Simulation summary

When the NiTiBaAs$_2$(100) surface [I$\bar{4}$m2] (t$_{film}$ = 8.0 Å) is calculated with r2SCAN, the specific surface energy is 1.1 J m⁻².
We ran r2SCAN on the α-sodium cobalt oxide(11$\bar{2}$0) surface (t$_{film}$ = 8.7 Å) (remark: doubtful: the run may have ended in a false, metastable or unconverged electronic or spin state) and found that its electron affinity is 3.8 eV.
We ran HSE06 on the Ti$_2$PBi(11$\bar{2}$0) surface [P6$_3$/mmc] (t$_{film}$ = 7.3 Å) (remark: doubtful: it includes the strain energy of another functional's geometry) and found that its specific surface energy is 1.5 J m⁻².
When Ba4S3O [P-43m] is calculated with WC (remark: doubtful: it includes the strain energy of another functional's geometry), the heat of formation is -2.0 eV atom⁻¹.
When Al$_2$CuPd$_6$ [Fmmm] is calculated with r2SCAN, the unit-cell parameter a is 4.073 Å, the lattice parameter b is 10.23 Å, the lattice constant c is 12.20 Å, the crystallographic density D$_x$ is 9.886 g/cm^3, the mean nearest-neighbor separation is 2.543 Å and the minimum atomic pair distance r$_{min}$ is 2.520 Å.
We ran PBEsol on a (100) film of SnInPd$_2$Sr (thickness ≈ 9 Å, indices referred to the ordered cell, Pb substituted for the outermost Sn) and found that its mean density of states in a window of roughly ±0.2 eV centred on E$_F$ is 0.587 states/eV per atom.
When the neutral V$_\text{Ir}$ defect (site 2 of 3) in ZnIr$_5$W$_4$ [P4/mmm] (40 atoms/cell) is calculated with r2SCAN, the mean density of states in a window of roughly ±0.4 eV centred on E$_F$ is 0.479 states/eV per atom.
When the (11-20) surface of PtNi2Cu3 [P-6m2] (3.9 Å film) is calculated with r2SCAN, the mean density of states in a window of roughly ±0.2 eV centred on E$_F$ is 0.685 states/eV per atom, the spin polarization near E$_F$ is -46.25 % and the largest atomic spin magnetic moment is 0.888 μB.
When the (10-10) surface of RhB [P63/mmc] (11.6 Å film) is calculated with r2SCAN, the mean nearest-neighbor separation is 2.087 Å, the slab thickness between the outermost nuclei is 10.51 Å and the minimum atomic pair distance r$_{min}$ is 1.955 Å.
We ran r2SCAN on a sheet of NbZr$_2$Te$_6$ [C2/m] (1 ML) and found that its WF is 4.8 eV.
When the (010) facet of zirconium titanate (ZrTiO$_4$) [P2/c] (t$_{film}$ = 10.2 Å) is calculated with PBEsol, the electron affinity is 4.8 eV.
When the W$_\text{Mo}$ defect in D019 Co$_3$Mo (substitution level 1/6) is calculated with PBEsol, the mean density of states in a window of roughly ±0.4 eV centred on E$_F$ is 0.896 states/eV per atom, the spin polarization near E$_F$ is -2.55 %, the cell spin magnetic moment is 4.662 μB and the largest atomic spin magnetic moment is 0.319 μB.
We ran PBEsol on the Sn$_\text{Al}$ defect (site 7 of 8) in Al$_8$PAs$_3$Sb$_4$ [Pm] (substitution level 1/16) and found that its substitution energy E$_{sub}$ is 1.1 eV.
When NaK$_2$BP$_2$ [C2/m] is calculated with PBEsol, the isotropic shear modulus μ (Hill approximation) is 8.97 GPa, the isotropic Young's modulus in the Voigt–Reuss–Hill (VRH) scheme is 23.66 GPa, the Hill-averaged Poisson ratio is 0.319, the polycrystalline longitudinal sound velocity is 4.297 km s⁻¹, the transverse acoustic velocity v$_T$ in polycrystalline form is 2.214 km s⁻¹ and the Θ$_D$ (elastic) is 248.2 K.
We ran r2SCAN on the AlB2-type tantalum diboride(10$\bar{1}$1) surface (t$_{film}$ = 8.3 Å) and found that its mean nearest-neighbor separation is 1.949 Å, its slab thickness between the outermost nuclei is 6.861 Å and its minimum atomic pair distance r$_{min}$ is 1.703 Å.
We ran HSE06 on Mg substituting for Zn in BaLaZn2Si2 [P-3m1] (1 in 8) (remark: doubtful: it includes the strain energy of another functional's geometry) and found that its substitution energy E$_{sub}$ is 0.6 eV.
When a (11-20) film of SnSc$_2$N (ca. 10 Å thick, in the ordered crystal's own setting) is calculated with WC, the mean density of states in a window of roughly ±0.2 eV centred on E$_F$ is 0.473 states/eV per atom.
When a (110) film of CoRh (approximately 9 Å thick, {100} in cubic notation, with niobium replacing the outermost cobalt) is calculated with HISS, the magnetic moment is 0.7 μB/atom.
When the Cs$_\text{Ba}$ defect (7-fold site) in VBa$_3$O$_6$ [Cmc2$_1$] (8.33% Cs doping) is calculated with r2SCAN, the largest atomic spin magnetic moment is 0.679 μB.
In experiments on undoped Bi2TeO5 (Aem2), the band gap is 3.21 eV. When the Ga$_\text{Te}$ defect in smirnite (Bi$_2$TeO$_5$) (substitution level 1/4) is calculated with HSE06+D3(BJ), the theoretical largest energy gap near the Fermi level is 2.370 eV, the theoretical E$_{gap}$ (HOMO-LUMO) is 1.015 eV, the cell spin magnetic moment is 1 μB and the largest atomic spin magnetic moment is 0.218 μB.
When the Bi$_2$Hg(10$\bar{1}$0) surface [P$\bar{3}$m1] (t$_{film}$ = 7.8 Å) is calculated with r2SCAN, the mean nearest-neighbor separation is 2.952 Å, the slab thickness between the outermost nuclei is 5.922 Å and the minimum atomic pair distance r$_{min}$ is 2.930 Å.
When Mn2SeSO8 [Amm2, #38] is calculated with SevenNet-l3i5 (machine-learned potential), the transverse acoustic velocity v$_T$ in polycrystalline form is 2.769 km s⁻¹ and the Θ$_D$ (elastic) is 387.5 K.
We ran r2SCAN+rVV10 on a neutral Rb vacancy in RbK4CuSb2 [R-3m] (32-atom cell) and found that its theoretical largest energy gap near the Fermi level is 1.287 eV and its theoretical E$_{gap}$ (HOMO-LUMO) is 0.000 eV.
When the neutral V$_\text{Al}$ defect (next to 2 Al, 2 Cu, 4 Pt and 2 Ti) in Al$_2$CuPt$_2$Ti [P2/m] (36 atoms/cell) is calculated with r2SCAN+SOC, the mean density of states in a window of roughly ±0.4 eV centred on E$_F$ is 0.498 states/eV per atom.